First-principles data

| Crystal | Space group | Case | Theory | Remark | Result | measured |
|---|---|---|---|---|---|---|
| rhombohedral LaAlO₃ | - | - | SevenNet-l3i5 (machine-learned potential) | - | atomic volume 11.1 Å³/atom | volume 10.85 Å³/atom (diffraction) |
| dreyerite (BiVO₄) | - | +2.4% [110] uniaxial strain, lateral dimensions fixed | PBE | - | min. optical phonon freq. at Γ (imag. as negative) 39.51 cm⁻¹; mean high-frequency relative permittivity 5.599; zero-frequency electronic refractive index (directional average) 2.366 | unstrained BiVO4 (phase not stated): refractive index 2.45 (at 670 nm, mean index) |
| indium lithium oxide (InLiO) | #123 | (001) biaxial strain, ε = -2.25% | PBEsol | - | cell length a 2.916 Å; length of lattice vector c 4.481 Å; density 6.005 g/cm^3; average nearest-neighbor distance ⟨dNN⟩ 2.121 Å; d_min(In–first shell) 2.240 Å; d_max from In to its first coordination shell 2.240 Å | - |
| lanthanum praseodymium zinc silicide (LaPrZn₆Si₄) | #191 | (0001) biaxial strain, ε = -2.4% | r2SCAN | - | net spin moment 0.22 μB per atom | - |
| ordered Sn₀.₈Ge₀.₂SSe | #156 | (0001) biaxial strain, ε = -3% | PBE+D3(BJ) | - | atomic volume 22.5 Å³/atom | - |
| Mn2Sn2O7 | Fd-3m | - | PBE+U | - | net spin moment 0.73 μB per atom | - |
| Cu₄As₂Se | #187 | - | MACE-MPA-0 (machine-learned potential) | - | min. optical phonon freq. at Γ (imag. as negative) -63.88 cm⁻¹ | - |
| sphalerite (ZnS) | - | pressure: 6 GPa | GW (G0W0 from PBE) | - | theoretical band gap 3.45 eV | ZnS (β, F-43m) at ambient pressure: band gap 3.66 eV |
| ordered Ga₀.₅Al₀.₅P | #160 | - | PET-OMat-S (machine-learned potential) | - | arithmetic mean of the Voigt and Reuss shear moduli 48.60 GPa; Young's modulus (Voigt–Reuss–Hill average) 120.8 GPa; c11 151.8 GPa; c12 46.35 GPa; c13 37.07 GPa; c33 160.8 GPa | - |
| lithium zirconium sulfide (LiZr₂S₄) | #12 | (100) biaxial strain, ε = -3.6% | MS2 | - | density of states N(E) averaged over approximately EF ± 0.2 eV 0.281 states/eV per atom | - |
| magnesium gallium arsenide (MgGa₂As₂) | #166 | - | PET-MAD-S 1.6 (machine-learned potential) | - | atomic volume 21.2 Å³/atom | - |
| Sr₂CdTeS₆ | #87 | - | PET-OMat-S (machine-learned potential) | - | atomic volume 25.7 Å³/atom | - |
| Al₂GaSb₂As | #156 | - | PET-OMat-S (machine-learned potential) | - | arithmetic mean of the Voigt and Reuss shear moduli 29.74 GPa; Young's modulus (Voigt–Reuss–Hill average) 74.57 GPa; c11 93.45 GPa; c12 31.07 GPa; c13 24.57 GPa; c33 107.0 GPa | - |
| Cs6Mn2O7 | P21/c | - | PBE+U | - | largest local spin magnetic moment μ_spin 2.900 μB | - |
| hexagonal GaP | - | - | PBE0 | - | theoretical direct band gap 2.908 eV | GaP (P63mc): band gap 2.19 eV (nanostructure, film, 10 K, photoluminescence excitation) |
| ordered Ba₃Si₀.₅Ge₀.₅O₅ | #121 | (110) biaxial strain, ε = +1% | PBEsol | - | theoretical band gap 3.04 eV | - |
| β-brass (CuZn) | #221 | - | PBE | - | density of states N(E) averaged over approximately EF ± 0.2 eV 0.244 states/eV per atom; average band velocity magnitude at EF 12.90 10⁵ m/s; isotropically averaged Drude plasma energy 9.747 eV; ρ0λ averaged over transport directions 7.045 10⁻¹⁶ Ω m² | - |
| barium monoferrite (BaFe2S4) | I4/m | - | r2SCAN | - | net spin moment 0.00 μB per atom | - |
| Al₃PAs₂ | #8 | - | PBE | - | atomic volume 22.6 Å³/atom | - |
| rock-salt ScBi | #225 | -0.5% uniaxial strain parallel to [111] | PBE | - | atomic volume 27.6 Å³/atom | - |
| Si2GeSn | P3m1 | +1.5% uniaxial strain along [0001] | r2SCAN | - | density of states N(E) averaged over approximately EF ± 0.2 eV 0.074 states/eV per atom; energy difference ΔE with respect to the unstrained lattice 2.513 meV per atom; σ_uniaxial (tensile > 0) 2.244 GPa | - |
| ordered PbZr₀.₅Hf₀.₅O₃ | #123 | - | PBEsol | doubtful | directional harmonic mean hole mass ⟨1/mh*⟩⁻¹ 0.463 m_0 | - |
| chromium antimonide (CrSb) | #194 | at the lattice parameters of CrAs | PBEsol | - | average nearest-neighbor distance ⟨dNN⟩ 2.485 Å; avg. NN distance at the Sb site (6 neighbors) 2.485 Å | - |
| ordered Sn₀.₂₅Ge₀.₂₅Si₀.₅O₂ | #1 | -0.75% uniaxial strain parallel to [001] | r2SCAN | - | theoretical band gap 4.07 eV | - |
| In | I4/mmm | - | PBE+rVV10L | - | density of states N(E) averaged over approximately EF ± 0.2 eV 0.439 states/eV per atom; average band velocity magnitude at EF 15.35 10⁵ m/s | - |
| barium strontium tin oxide (BaSr₂Sn₃O₆) | #5 | (001) biaxial strain, ε = -1.2% | r2SCAN | - | cell length a 9.788 Å; unit cell dimension b 5.783 Å; length of lattice vector c 7.378 Å; density 6.083 g/cm^3; average nearest-neighbor distance ⟨dNN⟩ 2.187 Å; d_min(O–first shell) 2.040 Å | - |
| barium lanthanum silver sulfide (Ba₂LaAg₅S₆) | #12 | +2.4% biaxial (001) strain at constant perpendicular cell length | HSE06@PBE | - | theoretical band gap 2.53 eV | - |
| B3 AlP | - | - | r2SCAN | without LO-TO splitting | maximum zone-center phonon frequency (no LO-TO splitting) 440 cm⁻¹ | zone-centre TO phonon 54.5 meV (zincblende) |
| indium sulfide (In₂S₃) | #166 | - | optB88-vdW | - | theoretical direct band gap 0.835 eV | In2S3 (β, I41/amd): smallest direct gap 2.03 eV (300 K, optical) |
| Li₆CS | #187 | - | PET-OMat-S (machine-learned potential) | - | arithmetic mean of the Voigt and Reuss shear moduli 13.76 GPa; Young's modulus (Voigt–Reuss–Hill average) 36.96 GPa; c11 63.20 GPa; c12 54.87 GPa; c13 4.41 GPa; c33 99.03 GPa | - |
| Be₃InPBi₂ | #187 | - | PBEsol | - | density of states N(E) averaged over approximately EF ± 0.2 eV 0.352 states/eV per atom | - |
| Ag | #139 | - | PET-OMat-S (machine-learned potential) | - | E − E_fcc 20.99 meV per atom | - |